Calculated properties

Compound & Symmetry & System & Theory & Result & experiment \\
\hline
orthorhombic CdZn₃S₂Te₂ & Cmm2, #35 & - & r²SCAN & longest S bond length in the first coordination shell 2.569 Å & - \\
monoclinic SnSSe & C2/m, #12 & -0.75% uniaxial strain along [010] & HSE06@PBE & calculated band gap E_g 1.4 eV & SnSSe (alloy, P-3m1): band gap 1.59 eV (nanostructure, diffuse reflectance) \\